DFT results

MS1 gives Sn6H12N3OP (R3m) (remark: doubtful: it includes the strain energy of another functional's geometry) an energy of formation of 0.20 eV per atom.

PET-MAD-S 1.6 (machine-learned potential) predicts that V5In (Cmmm, #65) has an energy of formation of 0.02 eV per atom.

PET-MAD-S 1.6 (machine-learned potential) predicts that YSc2Al3N6 (Cm, #8) has an energy of formation of -1.60 eV per atom.

r²SCAN predicts that C4H10N2O4 (P2_1/c, #14) (remark: doubtful: it includes the strain energy of another functional's geometry) has an energy of formation of -0.64 eV per atom. Experiment gives it a formation enthalpy of -528.4 kJ/mol for C2H5NO2 (298.15 K, Active Thermochemical Tables evaluation).

r²SCAN gives V3W3RhGa (R3, #146) an energy of formation of -0.13 eV per atom.

HSE gives BaCdSb2 (P4/nmm, #129) (remark: doubtful: it includes the strain energy of another functional's geometry) an energy of formation of -0.72 eV per atom.

r²SCAN gives Hf3TiSe7Te (P3m1, #156) (remark: doubtful: it includes the strain energy of another functional's geometry) an energy of formation of -1.44 eV per atom.

BEEF-vdW gives Sr2TeI2 (R-3m, #166) an energy of formation of -1.91 eV per atom.

GGA-PBEsol gives B5N2P2Sb (R3m) an energy of formation of 0.11 eV per atom.

PET-OMat-S (machine-learned potential) gives Ta4Mo (R-3m, #166) an energy of formation of -0.07 eV per atom.

PET-OMAD-S (machine-learned potential) predicts that Pb2Mg2SeTe3 (P-4m2) has an energy of formation of -0.52 eV per atom.

DFT-LDA predicts that Ga5Te6 (C2/m, #12) has an energy of formation of -0.22 eV per atom.

r²SCAN gives Ba2Ag2Bi2Se3S3 (Pm, #6) an energy of formation of -1.03 eV per atom.

mBEEF predicts that Ba2CaRuSe6 (I4/m, #87) (remark: doubtful: it includes the strain energy of another functional's geometry) has an energy of formation of -1.24 eV per atom.

PET-OMAD-S (machine-learned potential) gives BeSiN2 (Pca21) an energy of formation of -1.27 eV per atom.

BEEF-vdW gives PtAu5 (P2/m, #10) (remark: doubtful: it includes the strain energy of another functional's geometry) an energy of formation of 0.05 eV per atom.

r²SCAN predicts that BaPd2Cd (Pmmn, #59) has an energy of formation of -0.56 eV per atom.

GGA-PBEsol predicts that Ti2SiWC4 (P3m1, #156) has an energy of formation of 0.07 eV per atom.

PET-OMat-S (machine-learned potential) gives Fe5Ge (P-3m1) an energy of formation of -0.08 eV per atom.

MACE-MPA-0 (machine-learned potential) gives PbPd6Bi (Amm2) an energy of formation of -0.27 eV per atom.

rVV10 predicts that C8H4Sb2 (P2_1/c, #14) has an energy of formation of 0.39 eV per atom.

r²SCAN predicts that CrPt2Sn (Fm-3m, #225) (remark: not the ground state) has an energy of formation of -0.35 eV per atom.

MS2 predicts that Au3AgIn5 (I-4m2, #119) has an energy of formation of -0.23 eV per atom.

RPA@r²SCAN gives PbMoF6 (R-3m, #166) an energy of formation of -2.45 eV per atom.